DFT results

YLu2ScO6 in P1, triclinic | optB88-vdW | conduction-band effective mass 0.53 m0
Ti5Ni3 in P4/mmm, tetragonal | EAM (force field) | cell volume per atom 15.1 Å³ per atom
In2AlGaB2N6 in P1, triclinic, 1.5 GPa | HISS+SOC | calculated bandgap energy 3.55 eV
AuBrCl in P21/m | vdW-DF-cx | formation enthalpy -0.27 eV per atom
BAl4As4Sb in I-4m2, tetragonal, +4.5% [100]/[001] shear strain | PET-OMAD-S+D3(BJ) (machine-learned potential) | wavenumber of the lowest-lying optical phonon at the Brillouin zone centre (negative if imaginary) 45.07 cm^-1
Pt2AuIn in P4/mmm, tetragonal | r2SCAN | mean density of states in a window of roughly ±0.2 eV centred on EF 0.175 states/eV per atom | Fermi-surface average of vF 5.494 10⁵ m/s | VRH shear modulus G 62.63 GPa | polycrystalline Young's modulus (Hill) 169.4 GPa | stiffness matrix element C11 254.7 GPa | stiffness matrix element C12 146.9 GPa
FeSi2 in P4/mmm | PBEsol | mean density of states in a window of roughly ±0.2 eV centred on EF 0.403 states/eV per atom | Fermi-surface average of vF 2.462 10⁵ m/s
Rb2KI3 in P-3m1, trigonal | HSE06 | ρ 3.297 g cm⁻³ | average nearest-neighbor distance 3.657 Å | unit-cell edge length a 5.193 Å | lattice constant c 12.74 Å | average nearest-neighbor distance at the 6-coordinate I site 3.675 Å
gallium monoarsenide in P63/mmc, hexagonal | PBEsol | mean density of states in a window of roughly ±0.2 eV centred on EF 0.426 states/eV per atom
CaSnSeO6 in P312, trigonal | r2SCAN | cell volume per atom 12.6 Å³ per atom
TiTa4Mo in C2/m, -1.5% uniaxial strain along [100] | r2SCAN | wavenumber of the lowest-lying optical phonon at the Brillouin zone centre (negative if imaginary) 105.0 cm^-1
BaSrAg in I4mm, tetragonal | HSE06 (remark: doubtful) | Fermi-surface average of vF 4.009 10⁵ m/s
LiZrRuBi in F-43m, cubic | PET-OMAD-S (machine-learned potential) | VRH shear modulus G 51.43 GPa | polycrystalline Young's modulus (Hill) 135.2 GPa | stiffness matrix element C11 170.9 GPa | stiffness matrix element C12 96.70 GPa | stiffness matrix element C44 64.04 GPa | Poisson's ratio (Voigt–Reuss–Hill average) 0.314
SrPtTeO6 in P312, trigonal | r2SCAN+D3(BJ) | wavenumber of the lowest-lying optical phonon at the Brillouin zone centre (negative if imaginary) 130.6 cm^-1 | average electronic part of the relative permittivity 4.067 | n_avg (long-wavelength limit, mean over directions) 2.017 | Δn (ne − no) -0.389
CsKPdH2 in I4mm | M11-L | hole effective mass mh* harmonically averaged over directions 2.511 m0
Cu3AgCl4 in I-42m | r2SCAN | wavenumber of the lowest-lying optical phonon at the Brillouin zone centre (negative if imaginary) 14.71 cm^-1
V4Fe3Co3Al2 in I4/mmm, tetragonal | optPBE-vdW | calculated bandgap energy 0.00 eV
AgHg2AlTe4 in I-42m, tetragonal | PBEsol | VRH shear modulus G 15.61 GPa | polycrystalline Young's modulus (Hill) 42.05 GPa | stiffness matrix element C11 59.25 GPa | stiffness matrix element C12 39.18 GPa | stiffness matrix element C13 39.47 GPa | stiffness matrix element C33 56.50 GPa
Na2ZnSiS4 in I-4, tetragonal | SCAN+rVV10 | calculated bandgap energy 3.91 eV
white elemental phosphorus in P-1, triclinic | PET-MAD-S 1.6+D3(BJ) (machine-learned potential) (remark: without LO-TO splitting) | highest Γ-point phonon frequency 621 cm^-1 [expt.: P (orthorhombic A17 black phosphorus, Cmce): highest zone-centre phonon = 467 cm⁻¹ (Raman)]
In2Ag2SnSb in P4mm, tetragonal | PBEsol (remark: without LO-TO splitting) | highest Γ-point phonon frequency 128 cm^-1
CsInCdBr6 in P312, trigonal | HSE06 | cell volume per atom 40.1 Å³ per atom
ScCu4In in F-43m, cubic, under uniaxial strain of +2.4% in the [001] direction | BLYP | mean density of states in a window of roughly ±0.2 eV centred on EF 0.149 states/eV per atom | strain energy 2.528 meV/atom | applied uniaxial stress (σ > 0 for tension) 2.149 GPa
K2Mg2PSb in P4mm, tetragonal | vdW-DF-C09 | cell volume per atom 27.8 Å³ per atom
MgZn5S2Se4 in Cm, monoclinic, uniaxial [001] strain of -1.5%, laterally clamped | PBEsol | wavenumber of the lowest-lying optical phonon at the Brillouin zone centre (negative if imaginary) 46.43 cm^-1 | average electronic part of the relative permittivity 6.420 | n_avg (long-wavelength limit, mean over directions) 2.534
lanthanum(III) oxide in R-3c, rhombohedral | HSE06 | calculated Eg^dir 5.444 eV [expt.: La2O3 (C-form, Ia-3): optical gap = 5.6 eV (film, onset of strong absorption, UV absorption edge)]
Zr3Pd4Bi4 in I-42m, tetragonal | LDA (remark: doubtful: the gap is so narrow that the bands may be inverted) | conduction-band effective mass 0.25 m0
Ag3Al5 in Cmm2 | PET-MAD-S 1.6 (machine-learned potential) | formation enthalpy -0.02 eV per atom
baddeleyite-type scandium oxide fluoride | r2SCAN | cell volume per atom 11.4 Å³ per atom [expt.: volume = 11.46 Å³/atom (diffraction)]
AuPS2 in Pm, monoclinic | rev-vdW-DF2 | VRH shear modulus G 14.60 GPa | polycrystalline Young's modulus (Hill) 37.38 GPa | Poisson's ratio (Voigt–Reuss–Hill average) 0.280
Sn2GeSiO8 in Imm2, orthorhombic | PBEsol | cell volume per atom 10.4 Å³ per atom
Al2InGa2As5 in Cm, monoclinic | PBEsol | empirically estimated Vickers hardness 5.682 GPa | speed of sound (longitudinal, polycrystalline) 4.957 km/s | polycrystalline shear wave velocity 2.807 km/s | Debye temperature (elastic) 323.3 K